Calculated properties

formula & space group & system & method & remark & result & expt. \\
\hline
FePtSi2 & P4/mmm & - & r2SCAN & - & lowest optical phonon at the zone centre (negative if imaginary) 37.50 cm⁻¹ & - \\
B3N2P & Imm2 & -0.5% biaxial strain in the (100) plane & r2SCAN & without LO-TO splitting & top optical phonon 1026 cm-1 & - \\
Y3ZrO & Pm-3m & - & PET-OMAD-S (machine-learned potential) & - & shear modulus (Hill average) 35.71 GPa; Young's modulus (Hill average) 92.59 GPa; elastic constant C11 102.7 GPa; elastic constant C12 62.38 GPa; elastic constant C44 52.40 GPa; Poisson's ratio (Hill average) 0.296 & - \\
Ba4LiZn3Ge4 & I-42m & - & PBEsol & - & lowest optical phonon at the zone centre (negative if imaginary) 58.80 cm⁻¹ & - \\
Rb2LiIrI4Br2 & C2/m & - & LDA & - & mean electron mass 0.91 m_e & - \\
Ga5N2As3 & R3m & on the lattice of Ga5N2P3 & HSE06 & - & density of states within about 0.2 eV of the Fermi level 0.045 states/eV per atom & - \\
ordered Hg0.125Zn0.875S0.875Se0.125 & P3m1 & - & rMS-RPBEl & - & mean electron mass 0.16 m_e & - \\
Cu2In2Sb & P-3m1 & - & r2SCAN & - & lowest optical phonon at the zone centre (negative if imaginary) 72.82 cm⁻¹ & - \\
pyrite-type GeO2 & - & - & BEEF-vdW & - & energy of formation -1.40 eV/atom & GeO2 (phase not stated): formation enthalpy -580 kJ/mol (298 K) \\
Sc2MoGa5 & I4mm & - & PET-OMat-S (machine-learned potential) & - & shear modulus (Hill average) 31.15 GPa; Young's modulus (Hill average) 84.40 GPa; elastic constant C11 126.8 GPa; elastic constant C12 87.06 GPa; elastic constant C13 72.26 GPa; elastic constant C33 156.2 GPa & - \\
ordered In0.6Ga0.4As & R3m & - & LDA & - & volume 25.5 Å³/atom & - \\
1T-HfSe2 & P-3m1 & +0.8% uniaxial strain along [1-100] & r2SCAN+D3(BJ) & without LO-TO splitting & top optical phonon 220 cm-1 & - \\
BaAu2Bi2 & P2_1/m & - & r2SCAN & - & volume 28.9 Å³/atom & - \\
TiTe2 & Fd-3m & - & PET-OMAD-S (machine-learned potential) & - & energy of formation -0.68 eV/atom & TiTe2 (P-3m1): formation enthalpy -50.9 kcal/mol \\
Fr4AgAu3S4 & C2/m & - & PBEsol & - & longitudinal speed of sound in a polycrystal 1.607 km/s; transverse speed of sound in a polycrystal 0.858 km/s; elastic Debye temperature 87.87 K & - \\
MgTi2C & R3m & - & r2SCAN & - & resistivity from phonons at 300 K (in the basal plane) 17.70 μΩ cm; resistivity from phonons at 300 K (along c) 50.60 μΩ cm; electron-phonon coupling constant λ 0.263; electrons' mean free path at 300 K 7.210 nm & - \\
K2CuIrH6 & P-3m1 & - & vdW-DF-cx & without LO-TO splitting & top optical phonon 1935 cm-1 & - \\
ScZrRuPt & I-4m2 & - & PBEsol & - & density of states within about 0.4 eV of the Fermi level 0.704 states/eV per atom & - \\
Co2AlGe2 & P-3m1 & - & BLYP & - & density of states within about 0.2 eV of the Fermi level 0.388 states/eV per atom & - \\
La2CoRh2Ni & C2/m & - & r2SCAN & - & lowest optical phonon at the zone centre (negative if imaginary) 84.87 cm⁻¹ & - \\
Sr2ZnO2I2 & C2/m & - & PBEsol & - & volume 24.0 Å³/atom & - \\
L12 HfIr3 & - & - & r2SCAN & - & energy of formation -0.84 eV/atom & - \\
Ca2Mg4SSe5 & P-1 & - & PBEsol & - & hole mass (harmonic mean over directions) 0.384 m_e; shear modulus (Hill average) 39.03 GPa; Young's modulus (Hill average) 96.35 GPa; highest zone-centre vibration of the computed cell 306.7 cm⁻¹; energy of mixing from Mg6SSe5 and Ca6SSe5 in the C2/m structure 24.12 meV/atom; Poisson's ratio (Hill average) 0.234 & - \\
Ni2SiO4 & Fd-3m & +3% biaxial strain in the (111) plane, other dimensions held & HSE06 & - & largest spin moment on one atom 1.755 μB; energy relative to the unstrained cell 25.27 meV/atom; mean in-plane stress, positive in tension 13.58 GPa & unstrained Ni2SiO4 (Pnma): ordered moment 2.03 μB (for Ni, 2 K, neutron powder diffraction) \\